Calculated properties

| compound | space group | case | functional | remark | result | observed |
|---|---|---|---|---|---|---|
| GaPO3S | No. 1 | - | r2SCAN | - | mean onsite force constant of the gallium atoms 322 N/m; mean onsite force constant of the phosphorus atoms 869 N/m; mean onsite force constant of the oxygen atoms 361 N/m; mean onsite force constant of the sulfur atoms 199 N/m | - |
| PbCl2-type ThS2 | - | holes in the valence band | r²SCAN+SOC | - | (PF/τ)_max (300 K, abs(S) ≥ 100 μV/K) 10 ×10¹⁰ W/(m K² s) | - |
| Sr2MnWO6 | P21/c | - | r²SCAN+U | without LO-TO splitting | ω_max(Γ) 814 cm⁻¹ | highest zone-centre phonon = 830 cm⁻¹ (powder, Raman) |
| Sn4SeS3 | Pm | at 300 K | r²SCAN+rVV10 | - | median group speed of heat-carrying modes in the direction of best heat conduction 1.3 km s⁻¹; κ-weighted median phonon lifetime for transport along the most conductive direction 7.8 ps | - |
| Ga3O7P | No. 160 | - | r2SCAN | - | C11 251 GPa; C12 114 GPa; C13 136 GPa; C33 305 GPa; C44 66.4 GPa; C14 -10.4 GPa | - |
| Mn2Sr3O6 | No. 167 | T/K = 300 | r²SCAN+U | - | intragrain lattice thermal conductivity along a for a grain size of 100 nm 3.5 W m-1 K-1; grain-interior phonon thermal conductivity parallel to b at 100 nm grain size 3.5 W m-1 K-1; intragrain lattice thermal conductivity along c for a grain size of 100 nm 5.2 W m-1 K-1 | - |
| Al3AsTe3 | No. 8 | - | r2SCAN | signs depend on the cell's orientation | NLO coefficient d32 -41.8 pm/V; NLO coefficient d13 -28.9 pm/V; NLO coefficient d11 28.3 pm/V; NLO coefficient d12 -19.6 pm/V; NLO coefficient d31 10.9 pm/V; NLO coefficient d33 -1.37 pm/V | - |
| GeSe2 | No. 43 | - | r²SCAN+rVV10 and r²SCAN | - | frequency of the strongest IR mode 250 cm⁻¹; highest infrared intensity among the vibrational modes 159 km/mol; combined IR intensity of all vibrational modes 461 km/mol; highest polar longitudinal optical phonon frequency 328 cm⁻¹ | - |
| CrSbSe3 | No. 11 | T/K = 300 | r²SCAN+rVV10 | - | frequency ω at which the normalized cumulative κL of 100 nm grains reaches 50% 48 cm⁻¹; frequency ω at which the normalized cumulative κL of 100 nm grains reaches 90% 111 cm⁻¹ | - |
| PrHF10B2 | No. 11 | - | r2SCAN | without LO-TO splitting | ω_max(Γ) 3288 cm⁻¹ | - |
| ZrSn2Se4 | Pbam | at 300 K | r²SCAN+rVV10 | - | lattice thermal conductivity (kL) 1.2 W m-1 K-1; κ_lat without phonon-isotope scattering 1.3 W m-1 K-1; lattice thermal conductivity at a grain size of 100 nm 1.1 W m-1 K-1; lattice thermal diffusivity 0.88 mm²/s; ρc_v 1.40 MJ/(m³ K); heat-capacity-weighted anharmonic phonon linewidth as a percentage of frequency 2.8 | - |
| Gd2VO4(AsO4) | I-4m2 | at 300 K | r2SCAN | - | intragrain lattice thermal conductivity along a for a grain size of 100 nm 5.0 W m-1 K-1; grain-interior phonon thermal conductivity parallel to b at 100 nm grain size 5.0 W m-1 K-1; intragrain lattice thermal conductivity along c for a grain size of 100 nm 6.1 W m-1 K-1 | - |
| PNF2 | No. 36 | - | r²SCAN+rVV10 and r²SCAN | - | frequency of the strongest IR mode 1303 cm⁻¹; highest infrared intensity among the vibrational modes 1296 km/mol; combined IR intensity of all vibrational modes 2703 km/mol; highest polar longitudinal optical phonon frequency 1482 cm⁻¹ | - |
| murdochite-type MnNi6O8 | - | T/K = 600 | r²SCAN+U | - | cubic-to-harmonic force ratio in percent at classical thermal displacements 21; percent of heat-carrying phonon scattering due to four-phonon processes 11; tunnelling contribution as a percentage of thermal conductivity 9 | - |
| AcBrClF | No. 160 | T/K = 600 | r²SCAN+rVV10 | - | lattice thermal conductivity (kL) 1.2 W m-1 K-1; κ_lat without phonon-isotope scattering 1.2 W m-1 K-1; lattice thermal conductivity at a grain size of 100 nm 0.97 W m-1 K-1; lattice thermal diffusivity 0.77 mm²/s; ρc_v 1.51 MJ/(m³ K); heat-capacity-weighted anharmonic phonon linewidth as a percentage of frequency 6.0 | - |
| TaRuAs | F-43m | electrons | HSE06+SOC | - | (PF/τ)_max (300 K, abs(S) ≥ 100 μV/K) 9.2 ×10¹⁰ W/(m K² s); (PF/τ)_max (600 K, abs(S) ≥ 100 μV/K) 51 ×10¹⁰ W/(m K² s) | - |